Within r2SCAN+rVV10, SrCaGe(001) in #62 is found to have a surface energy of 0.79 J/m2.
Y$_2$HfN$_3$ in #164 was studied in r²SCAN, where its density equals 8.22 g/cm³, its energy above competing phases equals 10 meV/atom, its cohesive energy equals 6.80 eV/atom and its states at Fermi level equals 0.18 per eV per atom.
In experiments on Cu3PSe4 (Pmn21), the band gap is 1.35 eV (optical band gap). Within r²SCAN, enargite-type copper selenophosphate is found to have a calculated least direct gap of 0.34 eV.
Cs3YAs2 in Ibam was studied in HSE06, where its calculated band gap equals 1.21 eV.
Within r2SCAN+rVV10, RaTiO3 in R3m is found to have a bulk modulus of 104 GPa.
Cd$_2$(OH)$_2$ClF in #26 was studied in r2SCAN+rVV10, where its density equals 4.71 g/cm³, its energy above competing phases equals 34 meV/atom and its cohesive energy equals 3.40 eV/atom.
TiSnO$_3$ in #14 was studied in HSE06, where its calculated least direct gap equals 2.56 eV and its density equals 5.07 g/cm³.
Within r²SCAN, La$_3$Ga$_3$Mo$_2$O$_{12}$ in #1 is found to have a volume of 12.3 Å³/atom.
Within r2SCAN+U, Ni16CrSi7O32 in Cm is found to have a volume of 10.2 Å³/atom.
Within r²SCAN, LaRuGe in I4/mmm is found to have a net magnetic moment of 0.00 μB/atom.
Within r²SCAN, TiSi$_{39}$C$_{40}$(010) in #8 is found to have a surface energy of 2.91 J/m2.
Within r2SCAN+rVV10, ZrCl3 in C2/m is found to have a volume of 25.4 Å³/atom.
NbCoAl in #63 was studied in PBEsol, where its shear modulus equals 95 GPa and its Young's modulus equals 247 GPa.
The (101) surface of RhGeRuTe3 in P21 was studied in r2SCAN+rVV10, where its work function equals 4.79 eV.
Within r²SCAN, the (201) surface of WSi in P213 is found to have a work function of 4.58 eV.
The (10-10) surface of VNi2Be in P63/mmc (no spin) was studied in PBEsol, where its surface energy equals 2.67 J/m2.